compound, symmetry, system, functional, remark, result, experiment
CsBiN, C2/m, -, DFT-PBEsol, -, formation energy -0.26 eV per atom, -
Ba₂WO₅, Pnma, "Mg(W), 1 out of 4", DD-r²SCANH, doubtful, calculated widest gap near the Fermi level 1.450 eV, "undoped Ba2WO5 (Pnma): band gap = 3.9 eV (powder, UV-vis diffuse reflectance)"
RbMnAs, P4/nmm, -, PBEsol+DMFT, -, largest lasting moment of a d shell in the paramagnet 3.327 μB; largest instantaneous moment of a d shell 3.535 μB, -
CrAsTe, Pca2₁, "(100) slab, thickness t = 12.6 Å", DFT-HSE06, -, surface energy 0.69 J/m², -
AuAsO₄, C2/c, -, DFT-r2SCAN, -, elastic Debye temperature 214.3 K, -
Sc2Cu2Zn3, C2/m, "(100) surface, 12.5 Å film", DFT-r2SCAN, -, surface energy 1.45 J/m², -
VAl₄O₇, Cmcm, "neutral Vac(Al) (site 2 of 2), 48-atom simulation cell, with respect to the elemental phases", DFT-HSE06, doubtful: it includes the strain energy of another functional's geometry, formation energy 4.79 eV, -
Pd₅Zn₆, C2/m, "(110) slab, thickness t = 10.5 Å", DFT-HSE06, -, calculated band gap 0.00 eV, -
Mg₃Sn₂ZnO₆, Pm, "neutral V(O) (next to 1 Mg and 3 Sn), 24 atoms per supercell", r²SCAN+D3(BJ), -, mean outward shift of the defect site's first shell of neighbours -0.017 Å; largest shift of a host atom 0.234 Å, -
A15 V₃Au, -, "Y(Au), 1 out of 8", PET-OMAD-S (machine-learned potential), -, substitution energy 3.03 eV, -
Hf₂PtS₃Se₃, Cm, "atomically thin sheet, 1-layer slab", HSE06+D3, -, calculated band gap 1.67 eV, -
Mg3HfZr12, P4/mmm, "Cu substituting for Mg (site 1 of 2), 1 in 6", SG4, -, density of states within about 0.4 eV of the Fermi level 1.145 states/eV per atom, -